DFT results

AgCNS in Pnnm, -0.75% biaxial strain in the (001) plane
functional: EV93
calculated E_g (direct): 2.757 eV

HfMgAl₂ in P4/mmm, no. 123
functional: PET-OMat-S (machine-learned potential)
elastic constant C44: 72.70 GPa
ν_VRH: 0.208
polycrystalline longitudinal sound velocity: 5.463 km s⁻¹
transverse wave speed c_T in a polycrystalline solid: 3.318 km s⁻¹
Θ_D (elastic): 415.1 K

NaScS₂ in R3m, no. 160
functional: PET-MAD-S 1.6 (machine-learned potential)
remark: without LO-TO splitting
highest phonon wavenumber at q = 0 (without LO–TO splitting): 352 cm⁻¹

ZrSn₂S₂Se₄ in P3m1, no. 156, +2.4% uniaxial strain parallel to [0001]
functional: HSE06+D3(BJ)
remark: without LO-TO splitting
highest phonon wavenumber at q = 0 (without LO–TO splitting): 340 cm⁻¹

GeBiO2I in I4mm
functional: DSH
onset energy of strong light absorption (abs. coeff. 10/μm): 3.923 eV
reflectance R at λ = 589 nm: 19.95 %
refractive index n (λ = 589 nm): 2.615
optical extinction coefficient at a wavelength of 589 nm: 0.000
refractive index n (λ = 193 nm): 2.278
optical extinction coefficient at a wavelength of 193 nm: 2.367

SrGeSn2O6 in Imm2
functional: MACE-MPA-0 (machine-learned potential)
minimum optical phonon frequency ω_min at the Γ point (imaginary modes negative): 71.15 cm⁻¹

strontium hafnate in Cmcm, no. 63, under biaxial strain of +1.5% in the (010) plane
functional: optPBE-vdW
atomic volume: 14.2 Å³ per atom

beta-gallium selenide in P6₃/mmc, no. 194, under biaxial strain of +1% in the (101̄0) plane
functional: rVV10
remark: without LO-TO splitting
highest phonon wavenumber at q = 0 (without LO–TO splitting): 286 cm⁻¹
lab value: unstrained GaSe (hexagonal layered (beta), P63/mmc): highest zone-centre phonon 306.4 cm⁻¹ (single crystal, Raman scattering)

NaBiHf2O6 in Imm2, +2% uniaxial strain along [001]
functional: PBEsol
strain energy E_s: 2.833 meV/atom
axial stress under uniaxial loading (tensile positive): 3.438 GPa

Cd₂Nb₂S₇ in C2/m, no. 12
functional: HSE06
highest zone-center phonon frequency of the computed cell: 441.1 cm⁻¹

Li₃CeBi₂ in P3̄m1, no. 164
functional: r2SCAN
remark: without LO-TO splitting
highest phonon wavenumber at q = 0 (without LO–TO splitting): 352 cm⁻¹

RuPb₂ in I4/mcm, no. 140
functional: HSE06
average DOS within approximately ±0.4 eV of the Fermi level: 0.551 states/eV per atom
Hill shear modulus: 45.66 GPa
Young's modulus (Voigt–Reuss–Hill average): 119.5 GPa
elastic constant C11: 181.1 GPa
elastic constant C12: 77.20 GPa
elastic constant C13: 64.51 GPa

V₂PdN in R3̄m, no. 166
functional: PBEsol
remark: without LO-TO splitting
highest phonon wavenumber at q = 0 (without LO–TO splitting): 668 cm⁻¹

Hg₃Se₂Te in Imm2, no. 44
functional: HSE03
calculated electronic band gap: 0.00 eV

SrCaCdAsSb in Cmc2₁, no. 36, +2% [100] uniaxial strain, lateral dimensions fixed
functional: r2SCAN
minimum optical phonon frequency ω_min at the Γ point (imaginary modes negative): 49.94 cm⁻¹

RuIr₂CuAl₄ in P4mm, no. 99
functional: PBEsol
heat of formation: -0.72 eV/atom